DFT results

[DFT-PBE] Sc5Fe2In4 (Pbam): a = 7.509 Å, unit-cell parameter b = 17.39 Å, lattice parameter c = 3.412 Å
[DFT-PBEsol] In₄GaAlSb₆ (P3m1) (remark: doubtful): Voigt–Reuss–Hill shear modulus = 18.79 GPa, VRH Young's modulus = 49.48 GPa, elastic constant C11 = 69.59 GPa, elastic constant C12 = 40.60 GPa, elastic constant C13 = 23.30 GPa, elastic constant C33 = 91.48 GPa
[PET-MAD-S 1.6 (machine-learned potential)] In₂AlSb₂As (P3m1), ε_biax = +2.4% in the (0001) plane (remark: without LO-TO splitting): ω_max(Γ) = 343 cm^-1
[PET-OMAD-S (machine-learned potential)] fluorite-type PtAl₂ (Fm3̄m): Voigt–Reuss–Hill shear modulus = 45.34 GPa, VRH Young's modulus = 122.2 GPa, elastic constant C11 = 181.5 GPa, elastic constant C12 = 108.9 GPa, elastic constant C44 = 52.62 GPa
[r²SCAN+rVV10] B1 NaBr, +3% [001] uniaxial strain: calculated VBM–CBM gap = 4.98 eV [experiment: unstrained NaBr (NaCl structure, Fm-3m): band gap = 7.5 eV (approximate value)]
[MACE-MPA-0 (machine-learned potential)] La₂YLuO₆ (P2₁/c), +3% biaxial (001) strain at constant perpendicular cell length: energy relative to the unstrained structure = 26.24 meV per atom, average in-plane stress (σxx + σyy)/2 (tensile > 0) = 8.576 GPa
[DFT-PBEsol] AgO (P4₂/mmc): density of states within about 0.2 eV of the Fermi energy = 0.429 states/eV per atom, average electron speed at the Fermi level = 3.711 10⁵ m/s
[SevenNet-l3i5 (machine-learned potential)] HfCoSi (F-43m): lowest optical-branch frequency at the BZ center (negative for an imaginary mode) = 200.3 cm^-1
[optB88-vdW] Zr₂CN (R3̄m), lattice fixed to that of Ti₂CN: density of states within about 0.2 eV of the Fermi energy = 0.210 states/eV per atom, average electron speed at the Fermi level = 9.240 10⁵ m/s
[HSE06@PBE] H₂ZnSO₅ (P1̄): calculated Eg (direct) = 6.552 eV
[GW (G0W0@PBE)] 3R-MoS₂, ε_biax = -3% in the (0001) plane: calculated VBM–CBM gap = 1.33 eV
[DFT-PBE] Sr₃Ti₂ZrO₉ (P4/mmm), 4 GPa: V/N = 12.7 Å³ per atom
[DFT-PBEsol] CsNaI2 (P-3m1): V/N = 44.0 Å³ per atom
[DFT-PBE] Sn₃As₂ (Pn3̄m), lattice fixed to that of Zn₃As₂: density of states within about 0.2 eV of the Fermi energy = 0.296 states/eV per atom
[DFT (LDA)] cubic double perovskite Sr₂CdWO₆ (Fm3̄m), 2 GPa: average electron effective mass = 2.10 m_0
[vdW-DF-C09] 1T-PtSe2 (P-3m1): elastic constant C13 = 47.10 GPa, elastic constant C33 = 48.16 GPa, elastic constant C44 = 36.12 GPa, Voigt-Reuss-Hill Poisson ratio ν_VRH = 0.278 [experiment: PtSe2 (layered, P-3m1): C33 = 31.8 GPa (film, low-frequency Raman and coherent phonon spectroscopy)]